Simulation summary

| Compound | Symmetry | Case | Theory | Remark | Result | lab value |
|---|---|---|---|---|---|---|
| Pb3MgSe2Te2 | R3m | using the Pb3CdSe2Te2 cell parameters | mBEEF | - | computed minimum direct band gap 0.921 eV | - |
| Zr5Al | Cmmm | - | DFT-PBEsol | - | formation enthalpy -0.19 eV/atom | - |
| Ti3TeO5 | P31m | - | rVV10 | - | formation enthalpy -2.63 eV/atom | - |
| Cd4Zn3S5Te2 | R3m | external pressure of 1.5 GPa | DFT-r2SCAN | - | minimum optical phonon frequency ω_min at the Γ point (imaginary modes negative) 15.34 cm-1 | - |
| CdGa4Bi4Te | R3m | (11-20)-plane biaxial strain: +1.5% | DFT-PBEsol | - | minimum optical phonon frequency ω_min at the Γ point (imaginary modes negative) 21.26 cm-1 | - |
| Y3Au2Si | P4/mmm | - | DFT-PBEsol | without LO-TO splitting | top zone-centre optical mode 241 cm-1 | - |
| gamma-CsPbI3 | Pnma | +1% biaxial strain in the (001) plane, other dimensions held | DFT-HSE06 | - | computed VBM–CBM gap 3.23 eV | - |
| SnPb2O4 | P1 | +4.5% biaxial strain parallel to (001), zero out-of-plane strain | r2SCAN+rVV10 | - | average distance from each atom to its closest neighbor 2.118 Å; shortest center-to-vertex distance in the Pb coordination polyhedron 2.135 Å; largest Pb–ligand distance in the first coordination shell 2.276 Å | - |
| CaTiF6 | Fm-3m | - | DFT-HSE06 | - | cell volume per atom 17.6 Å³/atom | CaTiF6 (R-3m): volume 16.99 Å³/atom (diffraction) |
| CoSc3N | Pm-3m | - | DFT-HSE06 | - | net magnetization 0.16 Bohr magnetons per atom | - |
| CdHg3Se4 | P-43m | - | B1WC | doubtful: the run may have ended in a false, metastable or unconverged electronic or spin state | computed VBM–CBM gap 0.44 eV | - |
| Zn2SiO4 | I-42m | -0.5% uniaxial deformation along [001] | DFT (LDA) | - | energy difference ΔE with respect to the unstrained lattice 0.034 meV/atom; uniaxial stress σ (positive in tension) -0.187 GPa | - |
| Y2Se3 | P-3m1 | - | DFT-PBEsol | - | ρ_calc 5.337 g/cm^3; average distance from each atom to its closest neighbor 2.822 Å; length of lattice vector a 4.459 Å; c lattice constant 7.495 Å; mean radius of the first coordination shell around the selenium site 2.945 Å | Y2Se3 (Fddd): density 5.13 g/cm³ |
| Ge3Si | Pmma | (010)-plane biaxial strain: -3% | Tersoff (force field) | - | minimum optical phonon frequency ω_min at the Γ point (imaginary modes negative) 101.0 cm-1 | - |
| Cd3HgS4 | P3m1 | - | RS-DDH | - | computed minimum direct band gap 1.669 eV | - |
| Mg2VI6 | P-31m | - | HSE06+D3 | - | maximum site-projected spin moment 2.673 μB | - |
| Cd3Sn3Se2Te4 | C2/m | - | PET-MAD-S 1.6 (machine-learned potential) | - | compression modulus 41 GPa | - |
| La2SbSe | P4/mmm | - | DFT-PBEsol | without LO-TO splitting | top zone-centre optical mode 173 cm-1 | - |
| LiFeF4 | Cmmm | -0.8% uniaxial deformation along [100] | LDA+U | - | maximum site-projected spin moment 4.224 μB | - |
| theta-Al2Cu | - | - | DFT-r2SCAN | - | cell volume per atom 14.4 Å³/atom | volume 14.96 Å³/atom (diffraction) |
| Mg2ZrPd | P4/mmm | - | DFT-r2SCAN | - | density of states within about 0.2 eV of the Fermi energy 0.876 states/eV per atom; isotropically averaged Drude plasma energy 4.722 eV; intraband plasma frequency ωp (E ∥ ab) 5.064 eV; intraband plasma frequency ωp (E ∥ c) 3.950 eV; mean ρ0 × λ over crystal directions 10.16 10⁻¹⁶ Ω m²; resistivity–mean free path product in the basal plane 8.636 10⁻¹⁶ Ω m² | - |
| NaRhBr6 | R-3 | - | DFT-PBEsol | - | minimum optical phonon frequency ω_min at the Γ point (imaginary modes negative) 54.04 cm-1 | - |
| MoAs | P-6m2 | on the lattice of MoP | N12 | - | density of states within about 0.2 eV of the Fermi energy 0.373 states/eV per atom; ⟨vF⟩ 6.315 10⁵ m/s | - |
| Ba4S3Se | Pm-3m | - | WC | - | harmonic average of the effective mass of holes over crystal directions 0.528 m_0 | - |